Compound & Symmetry & Functional & Result & lab value \\
\hline
LiAl2H (lithium aluminum hydride) & P4/nmm & DFT-r2SCAN & atomic volume 12.8 Å³ per atom & - \\
SrSiF6 & R-3m & PBEsol, Reuss's bound at 300 K & Reuss-averaged bulk modulus at 300 K (PBEsol) 53 GPa & - \\
intermetallic Pt2CdBi & P-6m2 & DFT-PBEsol & λep⟨(ħω)²⟩ 38 meV²; logarithmically averaged phonon energy ħω_log 8.3 meV & - \\
intermetallic Ti3Mo3Al2 & R32 & r2SCAN+rVV10 & ρ 6.47 g cm⁻³; E_compound − E_competing phases 57 meV per atom; cohesive energy 5.31 eV/atom; DOS at EF 0.94 per eV per atom & - \\
GeBr2 & P-3 & r2SCAN+rVV10 & lowest optical phonon frequency 20 cm-1; highest optical phonon frequency for q → 0 including the nonanalytic term 227 cm-1 & - \\
CsNaS (cesium sodium sulfide) & P4/nmm & r2SCAN+rVV10 & atomic volume 29.5 Å³ per atom & volume 30.43 Å³/atom (diffraction) \\
Cs2Sn2O3 (cesium tin oxide) & R-3m & DFT-HSE06 & calculated direct gap Eg^dir 1.69 eV & - \\
WTeO5 & P21 & DFT-r2SCAN & calculated E_gap 2.74 eV & - \\
PaWBeB (protactinium tungsten beryllium boride) & P212121 & DFT-PBEsol & atomic volume 13.7 Å³ per atom & - \\
Sc2TaMoC4 (scandium tantalum molybdenum carbide) & R-3m & DFT-r2SCAN & calculated E_gap 0.00 eV & - \\
Hg2InNbF6 & R3 & r2SCAN+rVV10 & spectral width of the transparent region above the lowest plasmon frequency 1.77 eV; energy width of the hyperbolic regime 1.59 eV; C* 7; lightness L* 75; a* (+ red, − green) 7; CIELAB yellow-blue coordinate b* 2 & - \\
HgGaAlSe4 & I-4 & r2SCAN+rVV10 & atomic volume 25.2 Å³ per atom & - \\
Ba2TiSi2O8 & P4bm & DFT-r2SCAN & atomic volume 14.7 Å³ per atom & volume 14.55 Å³/atom (diffraction) \\
RhH2 & P63mc & isotropic Eliashberg theory in PBEsol & Tc (isotropic Migdal–Eliashberg) 0.1 K & - \\
B2 ThTe & - & DFT-PBEsol & line resistivity at 8 nm linewidth and 300 K (square cross-section, spin-orbit effects included) 18.3 micro-ohm cm & - \\
UReB4 & Cmmm & DFT-r2SCAN & ΔEf -0.58 eV/atom & - \\